| formula | space group | system | observed | functional | remark | magnetic moment [μB per atom] |
|---|---|---|---|---|---|---|
| monoclinic MnBr2 | C2/m | - | - | LDA | - | 0.00 |
| tetragonal Cu2CrGeO5 | P4/nmm | - | - | PBE+U | - | 0.22 |
| tetragonal La3TiAl2O9 | P4/mmm | - | - | vdW-DF | - | 0.05 |
| trigonal Li2FeP2S6 | P312 | - | - | PBEsol | - | 0.36 |
| VSnS4 | - | two-dimensional (2D) nanosheet, biaxial in-plane strain ε = +1% | - | PBEsol | - | 0.11 |
| monoclinic NiPS3 | C2/m | +3.6% uniaxial strain parallel to [010] | - | PBE+D3(BJ) | not the ground state | 0.38 |
| rhombohedral FeCl2 | R-3m | (0001) biaxial strain, ε = +0.75% | unstrained FeCl2 (R-3m): saturation moment per atom 1.467 μB (single crystal, in a saturating field, 4.2 K, saturation magnetisation above the metamagnetic transition) | PBEsol | - | 1.33 |
| tetragonal Mn2FeCoNi12 | I4/mmm | - | - | PBE | - | 1.19 |
| orthorhombic FeSe | Cmme | (001) biaxial strain, ε = +1.5% | - | rev-vdW-DF2 | - | 0.00 |
| cubic Pd3Fe | Pm-3m | at the lattice parameters of Co3Fe | unstrained Pd3Fe (phase not stated): saturation moment per atom 1.09 μB (atomically ordered, extrapolated to 0 K and infinite field, magnetic induction) | PBE | - | 0.98 |
| NiO | - | two-dimensional (2D) nanosheet, at the lattice parameters of SnO | - | PBEsol | - | 0.34 |
| MnFeCoNi5 | Pmm2 | +3.6% biaxial strain in the (001) plane, other dimensions held | - | PBEsol | - | 1.34 |
| hexagonal WMoCo6 | P-6m2 | at 5 GPa | - | PBE | - | 0.22 |
| Cs2NaMnF6 | Fm-3m | - | - | WC | - | 0.40 |
| cubic MnTe2 | Pa-3 | - | - | LDA | - | 0.35 |
| monoclinic Ba2SbVO6 | Pm | - | - | PBE | - | 0.07 |
| NiIBr | - | two-dimensional (2D) nanosheet, biaxial in-plane strain ε = +2% | - | PBEsol | - | 0.67 |
| orthorhombic LiCo2O4 | Imma | - | - | HSE03 | not the ground state | 0.71 |
| HFeSe2 | Pnnm | +3% biaxial strain in the (100) plane | - | PBEsol | - | 0.22 |
| hexagonal Zn2InCrO5 | P63/mmc | - | - | PBE+U | - | 0.33 |
| orthorhombic Nb2CrN3 | Immm | - | - | r2SCAN+rVV10 | - | 0.47 |
| LuSmIn2 | Fm-3m | - | - | PBE | not the ground state | 1.50 |
| monoclinic MnGeS2 | C2/m | (001) biaxial strain, ε = -0.5% | - | PBE | - | 0.00 |
| Heusler Co2MnSb | Fm-3m | - | - | PBEsol | - | 1.48 |